DFT results

compound & symmetry & theory & shear elastic modulus [GPa] & Young modulus [GPa] & ν & mass density [g/cc] & hydrostatic bulk modulus [GPa] & universal anisotropy index A^U & measured \\
\hline
SrS2 (strontium sulfide) & No. 15 & r2SCAN+rVV10 & 21.7 & 56.3 & 0.30 & 3.33 & 46.0 & 0.73 & - \\
BaSrIr2Si2 (barium strontium iridium silicide) & No. 99 & r2SCAN+rVV10 & 31.3 & 74.8 & 0.19 & 7.11 & 25.4 & 5.0 & - \\
Ca5Te4S & No. 71 & r2SCAN+rVV10 & 29.6 & 72.8 & 0.23 & 4.10 & 44.6 & 0.48 & - \\
Ca10Bi4O3 (calcium bismuth oxide) & No. 139 & r2SCAN+rVV10 & 27.1 & 68.6 & 0.27 & 5.21 & 46.6 & 1.5 & - \\
AgGaTe2 & P21/c & r2SCAN+rVV10 & 16.2 & 43.2 & 0.33 & 6.12 & 42.6 & 0.44 & AgGaTe2 (I-42d): bulk modulus = 41.21 GPa (powder); AgGaTe2 (chalcopyrite, I-42d): density = 6.05 g/cm³ (X-ray) \\
Ti2Ni-type Hf2Co & - & r2SCAN meta-GGA & 55.7 & 148 & 0.33 & 12.9 & 142 & 0.00 & - \\
AgInCr4Se8 (silver indium chromium selenide) & No. 216 & r2SCAN meta-GGA & 27.8 & 73.8 & 0.33 & 5.63 & 72.1 & 0.51 & - \\
Zr4MnN2 & Cmcm & r2SCAN meta-GGA & 106 & 257 & 0.21 & 6.85 & 148 & 0.05 & - \\